Calculated properties

1. hexagonal WSi2 [P6422]: r²SCAN mean atomic volume 13 Å3/atom; vs experiment: WSi2 (I4/mmm): volume = 13.48 Å³/atom (diffraction)
2. InAl2PSb2 [P3m1, trigonal]: PBEsol mean atomic volume 28 Å3/atom
3. K6Au4BrCl [I4/mmm]: mBEEF mean atomic volume 32 Å3/atom
4. PtAu [Pm-3m, cubic]: BEEF-vdW mean atomic volume 17 Å3/atom
5. Y2Fe2CSi2 [C2/m, monoclinic], under 4.5 GPa: r²SCAN mean atomic volume 15 Å3/atom
6. Hg2Zn4TeSSe4 [C2, monoclinic]: PBEsol mean atomic volume 25 Å3/atom
7. ZrTiZnGa [I-4m2]: HSE03+SOC mean atomic volume 17 Å3/atom
8. Mn3FeB4 [Pm, monoclinic]: r²SCAN mean atomic volume 8 Å3/atom
9. SnGeSTe [Pm], -0.5% biaxial strain in the (100) plane: rev-vdW-DF2 mean atomic volume 29 Å3/atom
10. Ti4C3 [C2/m, monoclinic]: PBEsol mean atomic volume 11 Å3/atom
11. Sr2Se3 [I4_1md, tetragonal], under 1 GPa: BLYP mean atomic volume 30 Å3/atom
12. ordered CsK1.5Na0.5H2F [C2, monoclinic], +1.5% isotropic strain within the (001) plane: PBEsol mean atomic volume 23 Å3/atom
13. Ru3Pt2Ni [P4/mmm], -0.75% biaxial strain in the (100) plane: optB86b-vdW mean atomic volume 14 Å3/atom
14. omega-phase Ti, -1.5% axial strain in the [0001] direction: SCAN mean atomic volume 17 Å3/atom; vs experiment: unstrained Ti (P63/mmc): volume = 17.66 Å³/atom (diffraction)
15. Nb2WZn [P4/mmm, tetragonal]: PET-OMat-S (machine-learned potential) mean atomic volume 17 Å3/atom
16. KLi2As [Pmmn, orthorhombic]: PBEsol+D3(BJ) mean atomic volume 21 Å3/atom